Simulation summary

C5FeO5 [#15] (at a pressure of 1.5 GPa) was studied in DD-PBE0, where its calculated smallest direct gap equals 6.561 eV.
PdRuHf2P2 [#122] was studied in GW (G0W0@r²SCAN), where its calculated smallest direct gap equals 1.060 eV.
Within HSE, ZrCdO3 [#167] is found to have a calculated smallest direct gap of 4.073 eV.
Within DD-PBE0, CdSrK2Sb2 [#115] (fixed Rb2SrCdSb2 cell) is found to have a calculated smallest direct gap of 1.073 eV.
Within evGW0@r²SCAN, B-Ta2O5 is found to have a calculated smallest direct gap of 5.150 eV. Experimentally, Ta2O5 (Amm2) has a band gap of 4.0 eV (powder, diffuse reflectance).
Within DD-RSH-CAM, AlLaF6 [#225] (-1% uniaxial deformation along [110]) is found to have a calculated smallest direct gap of 14.08 eV.
MgNa2SnS4 [P-42m] (on the lattice of MgAg2SnS4) was studied in HSE, where its calculated smallest direct gap equals 3.027 eV.
Within LDA, Hf2LaKO6 [#38] (at a pressure of 7.5 GPa) is found to have a calculated smallest direct gap of 3.657 eV.
Ba2HFBr2 [#115] was studied in r²SCANh, where its calculated smallest direct gap equals 4.947 eV.
Within CAM-B3LYP, LiScO2 [#194] is found to have a calculated smallest direct gap of 8.458 eV.
ordered Cd0.75Hg0.25S0.5Te0.5 [#6] was studied in PBE0, where its calculated smallest direct gap equals 1.206 eV.
Within DD-RSH-CAM, C14H8S6 [#14] (at a pressure of 3 GPa) is found to have a calculated smallest direct gap of 2.450 eV.
Within HSE, CuBSSe [Cc] (-0.8% biaxial strain in the (100) plane) is found to have a calculated smallest direct gap of 2.389 eV, a median energy of the optical transitions of 6.755 eV, an energy relative to the unstrained cell of 1.392 meV/atom and a mean in-plane stress, positive in tension of -1.804 GPa.
Cr2HgO4 [#141] was studied in HISS, where its calculated smallest direct gap equals 4.062 eV and its largest spin moment on one atom equals 2.499 μB. Experimentally, Cr2HgO4 (Fd-3m) has an ordered moment of 1.74 μB (for Cr, assuming a single magnetic phase, at a low temperature, by neutron diffraction, on a polycrystal).
SiH4 [#15] was studied in PBEsol+SOC, where its calculated smallest direct gap equals 6.186 eV.
CH3F [P21/c] was studied in HSE12s, where its calculated smallest direct gap equals 9.422 eV.
CoAsS [#14] (fixed CoPS cell) was studied in HSE, where its calculated smallest direct gap equals 1.527 eV.
ordered TiS0.5Se0.5Te [#160] was studied in HSE, where its calculated smallest direct gap equals 1.222 eV.
Within r²SCAN, BiHgBaNa [#216] is found to have a calculated smallest direct gap of 1.084 eV.
RbLi3In4H4 [Pm] was studied in HSE, where its calculated smallest direct gap equals 0.667 eV.
ordered YSc0.5Ga0.5N2 [#25] was studied in HSE, where its calculated smallest direct gap equals 1.610 eV.
VCu2AgSe4 [#111] was studied in r²SCAN, where its calculated smallest direct gap equals 1.217 eV.
TiPbGeO5 [#15] (at a pressure of 16 GPa) was studied in TASK, where its calculated smallest direct gap equals 2.379 eV.
Within PBEsol0, ordered Ga0.5Al0.5Te0.375Se0.125S0.5 [#156] (-3% uniaxial deformation along [11-20]) is found to have a calculated smallest direct gap of 1.963 eV.